First-principles data

| Compound | Symmetry | Case | Functional | Remark | Result | experiment |
|---|---|---|---|---|---|---|
| cubic caesium lithium molybdate | - | substitutional Co on the Li site, site fraction 1/4 | HSE06 | - | calculated gap between filled and empty levels 0.000 eV; net spin moment of the cell 2 μB; largest spin moment on one atom 2.354 μB | - |
| Cs2AlGaS4 | C2 | - | PBEsol | - | bulk modulus 17 GPa | - |
| (100)-oriented RuWO4 surface | Cmmm, No. 65 | film thickness 13.6 Å | PBE | - | surface energy 1.2 J/m2 | - |
| La4S5O | Cm | (010) surface, 8.6 Å film | PBE+D3(BJ) | - | electron affinity 2.0 eV | - |
| In4Ga4As6SbP | Pm | - | RPBE+D3 | doubtful: it includes the strain energy of another functional's geometry | energy of mixing from In2Ga2As3Sb and In2Ga2As3P in the R3m structure 2.467 meV/atom | - |
| ZrSi2 | - | (110) film, about 7 Å thick, with Ti for the outermost Zr | PBEsol | - | work function 3.6 eV | - |
| SnCrO4 | Cmmm, No. 65 | - | PBEsol | - | energy of formation -1.8 eV/atom | - |
| AuRb3O2 | R-3c, No. 167 | neutral Rb-site vacancy, 24-atom supercell | PBEsol+D3(BJ) | - | net spin moment of the cell 1 μB; largest spin moment on one atom 0.103 μB | - |
| HfTiO4 (hafnium titanate) | Pc, No. 7 | (010) facet, film thickness 14.8 Å | PBEsol | - | surface energy 1.5 J/m2 | - |
| γ-indium(II) selenide | - | freestanding sheet, layer count 1 | PBE+D3(BJ) | - | mean distance to the nearest neighbour 2.660 Å; height between the outermost atoms 5.389 Å; lattice constant a 4.022 Å | - |
| (0001)-oriented 4H hexagonal metallic silver surface | - | film thickness 7.3 Å | PBEsol | - | surface energy 1.2 J/m2 | Ag (Fm-3m): mean surface energy 1.14 J/m² (crystal-vapor) |
| TaZrC2 | R-3m, No. 166 | substitutional W on the Ta site, 25% W-doped | PBE | - | density of states within about 0.4 eV of the Fermi level 0.303 states/eV per atom | - |
| (001)-oriented alpha-cristobalite silicon(IV) oxide surface | - | film thickness 10.7 Å | HSE06 | - | ionization energy 9.3 eV | SiO2 (amorphous): ionisation energy 9.4 eV |
| Hf2GeSiO8 | I-4, No. 82 | - | PBEsol | - | mean electron mass 1.23 m_e | - |
| AlGa2SbAs2 | Imm2, No. 44 | substitutional In on the Ga site (next to 4 As), site fraction 1/10 | PBEsol | - | calculated widest gap near the Fermi level 0.338 eV; calculated gap between filled and empty levels 0.338 eV | - |
| SnGeO4 | Cmmm | (010) surface, 6.6 Å film | PET-OMat-S (machine-learned potential) | - | surface energy 0.8 J/m2 | - |
| bcc indium metal | - | - | SCAN | - | density of states within about 0.2 eV of the Fermi level 0.453 states/eV per atom; mean Fermi velocity 15.22 10⁵ m/s | - |
| SnHfS4 | Imma, No. 74 | - | PBE | - | mean electron mass 0.19 m_e | - |
| (010)-oriented Zn4CaSrP4 surface | C2/m, No. 12 | film thickness 6.0 Å | HSE06@PBE | - | calculated smallest direct gap 1.625 eV | - |
| sinoite (disilicon dinitride oxide) | - | substitutional Ga on the Si site, site fraction 1/12 | SevenNet-l3i5 (machine-learned potential) | - | substitution energy 3.4 eV | - |
| InGaP2 | P3m1 | neutral In-on-P antisite (next to 3 Ga and 1 In), 36-atom cell, from the pure elements | PBEsol+D3 | doubtful: it includes the strain energy of another functional's geometry | defect formation energy 2.3 eV | - |
| (11-20)-oriented Al2CTe surface | R3m, No. 160 | film thickness 7.2 Å | WC | doubtful: it includes the strain energy of another functional's geometry | surface energy 0.6 J/m2 | - |
| (110)-oriented zinc blende gallium monophosphide surface | - | film thickness 11.7 Å | revPBE | doubtful: it includes the strain energy of another functional's geometry | surface energy 0.6 J/m2 | surface energy 1.9 J/m² (zinc-blende, (110) face) |
| GaAl3As4 | P-43m, No. 215 | - | PBE | - | calculated band gap 1.0 eV | Ga0.25Al0.75As (alloy, F-43m): band gap 2.0 eV (300 K, indirect, Schottky barrier photoresponse) |
| La2KRbTe4 | C2/m, No. 12 | - | PBE | doubtful | mean electron mass 0.63 m_e | - |
| YScLaSbO6 | R3, No. 146 | - | PBE | doubtful | mean electron mass 2.10 m_e | - |
| (110)-oriented Sn4PbSe5 surface | I4/mmm, No. 139 | film thickness 9.0 Å | LDA | - | ionization energy 4.3 eV | - |
| (110)-oriented NaSi2N3 surface | Cmc2_1, No. 36 | film thickness 9.5 Å | PBE | - | electron affinity 1.3 eV | - |
| NbTaLu2O8 | P2, No. 3 | neutral Lu-site vacancy (site 1 of 2), 24-atom supercell | PBEsol | - | net spin moment of the cell 2.999 μB; largest spin moment on one atom 0.463 μB | - |
| AlCuCo | F-43m, No. 216 | - | PET-OMat-S (machine-learned potential) | - | volume 14 Å³/atom | - |
| ZnCdSSe | P3m1, No. 156 | - | GLLB-SC | - | calculated smallest direct gap 2.135 eV | Cd0.5Zn0.5S0.5Se0.5 (wurtzite, P63mc): band gap 2.45 eV (film, 300 K, optical transmission) |
| (11-20)-oriented CuPt-ordered In2AsSb surface | - | film thickness 6.7 Å | PBEsol | - | ionization energy 4.8 eV | - |